Calculated properties

| Crystal | Symmetry | Case | Method | Remark | Result | expt. |
|---|---|---|---|---|---|---|
| Mg1 Rb2 Se4 Zn2 | C2/m | - | PET-OMat-S (machine-learned potential) | - | arithmetic mean of the Voigt and Reuss shear moduli 14.08 GPa; VRH Young's modulus 35.74 GPa; Poisson's ratio from the Hill-averaged bulk and shear moduli 0.269; longitudinal wave speed c$_L$ in a polycrystal 3.216 km/s; isotropic aggregate V$_S$ 1.808 km/s; θ$_D$^el 198.4 K | - |
| Ga1 Hf1 Sc2 | P4/mmm | (110)-oriented surface, 9.0 Å slab | PBEsol+SOC | doubtful: it includes the strain energy of another functional's geometry | surface energy 1.44 J/m^2 | - |
| Co1 Fe3 Ta2 | P6$_3$/mmc | (10$\bar{1}$0)-oriented surface, 8.1 Å slab | DFT-PBEsol | - | DOS within ~0.2 eV of E$_F$ 1.363 states/eV per atom; spin polarization near the Fermi level -10.06 %; maximum atom-resolved spin moment 2.054 μ_B | - |
| NaCl-type KBr | - | (001)-oriented surface, 9.8 Å slab | DFT-PBEsol | - | ionization potential 6.00 eV | KBr (Fm-3m): ionisation energy = 8.37 eV (photoelectric threshold) |
| Ca2 Pt1 Sr1 Y1 | P4/mmm | neutral Ca monovacancy (site 2 of 2), 30-atom supercell, referenced to the pure elements | r²SCAN+D3(BJ)-ATM | doubtful: it includes the strain energy of another functional's geometry | ΔE$_f$ 1.55 eV | - |
| Cu3 Li1 Te4 Ti1 | P$\bar{4}$3m | substitutional Bi on the Te site, site fraction 1/16 | DFT-HSE06 | - | theoretical largest spacing between adjacent energy levels near the Fermi level 1.387 eV; theoretical gap between the highest occupied and lowest unoccupied levels 0.000 eV | undoped Cu3 Li1 Te4 Ti1 (P-43m): band gap = 1.34 eV (powder, diffuse reflectance) |
| NaCl-type SnSe | - | - | MACE-MPA-0 (machine-learned potential) | - | heat of formation -0.44 eV atom⁻¹ | SnSe (Pnma): formation enthalpy = -91 kJ/mol (298 K, thermochemical tables) |
| ordered Ga$_{0.4}$Al$_{0.6}$P | C2 | (100)-oriented surface, 4.3 Å slab | GW (G0W0@r²SCAN) | - | theoretical bandgap energy 2.51 eV | - |
| Mg1 S1 | Pmmn | substitutional Bi on the Mg site (site 2 of 2), site fraction 1/24 | DFT-PBEsol | - | total magnetization of the cell 1 μ_B | - |
| O4 V1 Y1 | I4$_1$/amd | substitutional Pt on the Y site, site fraction 1/6 | DFT (LDA) | - | total magnetization of the cell 1 μ_B; maximum atom-resolved spin moment 0.522 μ_B | - |
| Ni1 Si4 Ti1 | C2/m | neutral antisite Ni on the Ti sublattice, 36-atom supercell, referenced to the pure elements | BEEF-vdW | doubtful: it includes the strain energy of another functional's geometry | ΔE$_f$ 1.76 eV | - |
| Mo1 Nb1 W4 | C2/m | (100)-oriented surface, 3.9 Å slab | PBEsol+DMFT | - | largest lasting magnetic moment of any d shell in the paramagnetic regime 0.093 μ_B; largest instantaneous d-shell magnetic moment 1.756 μ_B; mass enhancement factor 1.043 | - |
| ordered In$_{0.6}$Al$_{0.4}$P$_{0.2}$Sb$_{0.8}$ | Cm | (010)-oriented surface, 6.6 Å slab | DFT-PBEsol | - | E$_{vac}$ − E$_{CBM}$ 4.72 eV | - |
| C4 N1 Zr5 | Immm | - | DFT-HSE06 | - | DOS within ~0.2 eV of E$_F$ 0.130 states/eV per atom | - |
| Fe1 Nb2 Pd1 | P4/mmm | (110)-oriented surface, 6.0 Å slab | HISS | - | DOS within ~0.2 eV of E$_F$ 0.457 states/eV per atom | - |
| ordered MoSSe$_{0.5}$Te$_{0.5}$ | C2/m | atomically thin sheet, 1 ML | r²SCAN+D3(BJ) | - | theoretical lowest direct band-gap energy E$_{dir}$ 1.550 eV | - |
| Ge2 Pt1 Rh1 | Pmn2$_1$ | (010)-oriented surface, 5.5 Å slab | optPBE-vdW | - | DOS within ~0.2 eV of E$_F$ 0.648 states/eV per atom | - |
| Ir1 P1 Te1 | Pbca | (001)-oriented surface, 18.3 Å slab | DFT (LDA) | - | ionization potential 5.04 eV | - |
| Hf4CuZn | P4/mmm | - | DFT-PBEsol | - | minimum optical phonon frequency ω$_{min}$ at the Γ point (imaginary modes negative) 59.23 cm^-1 | - |
| ordered ZnS$_{0.25}$Se$_{0.75}$ | P3m1 | neutral Cu at an interstitial site, 32-atom simulation cell | DFT-HSE06 | doubtful | theoretical largest spacing between adjacent energy levels near the Fermi level 1.801 eV; total magnetization of the cell 0.000 μ_B; maximum atom-resolved spin moment 0.000 μ_B | - |
| Au4 Sc5 Zr1 | P4/mmm | (110)-oriented surface, 4.7 Å slab | HISS | - | workfunction 3.61 eV | - |
| Na2CN2 | C2/m | - | SevenNet-0 (machine-learned potential) | doubtful | volume per atom 13.5 Å³/atom | - |
| C1 N2 Nb1 Ti2 | I4mm | - | rVV10 | - | theoretical bandgap energy 0.00 eV | - |
| HNiOCl | R3m | - | DFT-r2SCAN | - | heat of formation -1.08 eV atom⁻¹ | - |